crystal  space group  case  method  result
Sr₂GaN  Pnma  (210) face  DFT-r2SCAN  work function 2.69 eV
CaZn₇Ta₈O₂₈  C2  -  r²SCANh  theoretical VBM–CBM gap 4.92 eV
LiSbTe₂  R3̄m  (101̄4) face  r²SCAN+rVV10  E_vac − E_VBM 4.62 eV
ZnGa₂GeN₄  I4̄2m  (102) face  r²SCAN+rVV10  surface energy per unit area 2.26 J m⁻²
Sc₂Ru₁₂P₇  P6̄  Heᵢ defect  DFT-r2SCAN  change in total magnetic moment of the cell on adding one He atom 0.00 μB
Ho3GaS6  Cmc21  (221) surface  DFT-r2SCAN  surface energy per unit area 0.61 J m⁻²
Hf₂TiO₆  P2₁/c  -  DFT-HSE06  theoretical Eg^dir 4.37 eV
TiNbSbO6  P21/c  -  DFT-r2SCAN  magnetization M 0.00 μ_B/atom
AgZn2InTe4  I-42m  neutral Ag vacancy  r²SCAN+rVV10 with the RPA's correction  Ag vacancy formation energy with RPA correction 0.82 eV
CoCr3Te8  C2/m  -  r²SCAN+rVV10  volume 25.2 Å³ per atom
Nb₂PdSe₆  C2/m  -  r²SCAN+rVV10  theoretical VBM–CBM gap 0.00 eV
Sr₃GeO₅  I4cm  -  an estimate of Ce³⁺'s light (r²SCAN+U ΔSCF and a learned potential's force constants)  estimated Stokes shift of the Ce³⁺ emission 0.45 eV; estimated FWHM of each of the two Ce³⁺ emission bands at 300 K 272 meV
ordered Hg₀.₂Zn₀.₈Se  I4̄  -  r²SCAN+rVV10  theoretical VBM–CBM gap 1.26 eV
Sc₅AsTe₅  C2/m  -  DFT-r2SCAN  volume 26.4 Å³ per atom
In₂TeS₄  I4/m  -  DFT-r2SCAN  enthalpy of formation -0.50 eV atom⁻¹
Mg₇Al₂₂O₄₀  Cm  ion: Mn2+  r²SCAN+U, scaled to measurement  Eem(Mn²⁺) from r²SCAN+U 2.275 eV